compound & symmetry & system & method & remark & result & experiment \\
\hline
RbLi2CrO4 & I-42m & spins ferromagnetic & DFT-PBEsol & - & cell parameter a 5.363 angstrom; cell parameter along the c axis 7.229 angstrom; theoretical density 3.440 g cm⁻³; mean distance to the closest neighbouring atom 1.928 angstrom & - \\
orthorhombic SmPdGe & Cmcm, orthorhombic & in the SmAuGe lattice & DFT-PBEsol & - & mean distance to the closest neighbouring atom 2.775 angstrom; average Pd-site bond length (3 nearest neighbors) 2.562 angstrom & - \\
tetragonal Pt$_{5}$CuP & P4/mmm, tetragonal & biaxially strained by -1.5% in the (001) plane & DFT-r2SCAN & - & DOS within ~0.2 eV of E$_{F}$ 0.662 states/eV per atom; strain energy E$_{s}$ 7.455 meV per atom; mean biaxial stress (tension positive) -5.710 GPa & - \\
monoclinic H$_{4}$MnO$_{2}$Cl$_{2}$ & C2/m, monoclinic & +3% uniaxial strain parallel to [001] & DFT (LDA) & not the ground state & max. atomic spin moment m$_{s}$ 4.337 Bohr magnetons & - \\
ScAuCd & P4/mmm & - & PET-OMAD-S (machine-learned potential) & - & cell volume per atom 19.1 Å^3/atom & - \\
rhombohedral In$_{4}$Ga$_{2}$AlP$_{7}$ & R3m, rhombohedral & +1% uniaxial strain parallel to [1$\bar{1}$00] & DFT-r2SCAN & - & directionally averaged hole effective mass (harmonic mean) 0.229 m₀; strain energy E$_{s}$ 0.747 meV per atom; σ (uniaxial, tension positive) 1.067 GPa & - \\
monoclinic C$_{4}$H$_{7}$BrINTe$_{2}$ & Cc, monoclinic & - & r2SCAN+SOC & - & computed E$_{g}$ 2.11 eV & - \\
tetragonal MnGe$_{2}$ & P4/mmm, tetragonal & ferromagnetic configuration & PBEsol+SOC & - & DOS within ~0.4 eV of E$_{F}$ 0.638 states/eV per atom; max. atomic spin moment m$_{s}$ 0.681 Bohr magnetons; maximum absolute m$_{orb}$ over all atomic sites 0.007 Bohr magnetons & - \\
monoclinic rubidium potassium silver carbide RbK2Ag3C6 & C2/m & - & EV93 & - & effective mass of electrons 0.67 m₀ & - \\
monoclinic scandium orthoaluminate (ScAlO$_{3}$) & P2$_{1}$/m, monoclinic & - & DFT (LDA) & - & cell volume per atom 11.5 Å^3/atom & ScAlO3 (Pnma): volume = 9.30 Å³/atom (diffraction) \\
monoclinic Y$_{4}$SiO$_{8}$ & C2/m, monoclinic & P = 1.5 GPa & DFT-r2SCAN & - & cell parameter a 13.66 angstrom; cell length b 3.318 angstrom; cell parameter along the c axis 9.802 angstrom; theoretical density 4.832 g cm⁻³; mean distance to the closest neighbouring atom 2.021 angstrom; minimum first-shell distance around Y 2.121 angstrom & - \\
monoclinic Ag$_{2}$CuS$_{2}$ & P2$_{1}$/c, monoclinic & - & DFT-PBEsol & - & cell volume per atom 17.3 Å^3/atom & - \\
rhombohedral MgAl$_{2}$GeO$_{6}$ & R$\bar{3}$, rhombohedral & - & BLYP & - & directionally averaged hole effective mass (harmonic mean) 2.357 m₀ & - \\
RbSO4F & P-1 & - & DFT-HSE06 & - & computed lowest direct bandgap 4.904 eV & - \\
Nb3Ga4 & Immm & - & DFT-PBEsol & - & cell parameter a 3.380 angstrom; cell length b 3.886 angstrom; cell parameter along the c axis 17.12 angstrom; theoretical density 8.237 g cm⁻³; mean distance to the closest neighbouring atom 2.503 angstrom & - \\
monoclinic KScS$_{2}$ & C2, monoclinic & in the KAlS$_{2}$ lattice & DFT-PBEsol & - & directionally averaged hole effective mass (harmonic mean) 1.894 m₀ & - \\
hexagonal U$_{3}$RuRh$_{2}$Sn$_{3}$ & P$\bar{6}$, hexagonal & biaxially strained by +1.5% in the (0001) plane & DFT-PBEsol & - & cell parameter a 7.337 angstrom; cell parameter along the c axis 3.917 angstrom; theoretical density 12.52 g cm⁻³; mean distance to the closest neighbouring atom 2.791 angstrom; minimum first-shell distance around U 2.917 angstrom; longest center-to-vertex distance in the U coordination polyhedron 3.325 angstrom & - \\
trigonal TiTa$_{3}$CN$_{3}$ & P3m1, trigonal & - & MACE-MPA-0 (machine-learned potential) & - & heat of formation -1.03 eV per atom & - \\
monoclinic Pd$_{8}$Zn$_{3}$ & C2/m, monoclinic & - & SevenNet-0 (machine-learned potential) & - & G$_{VRH}$ 24.52 GPa; Young's modulus (Voigt–Reuss–Hill average) 69.91 GPa; isotropic Poisson ratio (VRH) 0.425; polycrystalline longitudinal sound velocity 4.245 km s⁻¹; shear sound speed (polycrystalline) 1.529 km s⁻¹; elastic Debye temperature θ$_{D}$ 209.3 K & - \\
Cs5AuO2Te & P4/mmm & +1.5% uniaxial strain along [001] & DFT-r2SCAN & doubtful & effective mass of electrons 1.06 m₀ & - \\
rhombohedral Ti$_{3}$Nb$_{2}$V$_{2}$N$_{7}$ & R3m, rhombohedral & biaxially strained by +0.75% in the (0001) plane & DFT-PBEsol & - & DOS within ~0.4 eV of E$_{F}$ 0.577 states/eV per atom; mean biaxial stress (tension positive) 3.571 GPa & - \\
orthorhombic dicobalt carbide (Co$_{2}$C) & Pnnm, orthorhombic & - & DFT-PBEsol & doubtful: the average over energy may be far from the value at the Fermi level itself, and can even change the other way & DOS within ~0.2 eV of E$_{F}$ 0.923 states/eV per atom & - \\
A-lanthanum(III) oxide & - & - & DFT-HSE06 & - & cell parameter a 3.919 angstrom; cell parameter along the c axis 6.139 angstrom; theoretical density 6.626 g cm⁻³; mean distance to the closest neighbouring atom 2.430 angstrom; minimum first-shell distance around O 2.356 angstrom; longest center-to-vertex distance in the O coordination polyhedron 2.725 angstrom & a = 3.938 Å, density = 6.51 g/cm³ (hexagonal, X-ray) \\
TiPt2S5Se & P3m1 & -1% biaxial strain in the (0001) plane & DFT (LDA) & - & DOS within ~0.2 eV of E$_{F}$ 0.126 states/eV per atom & - \\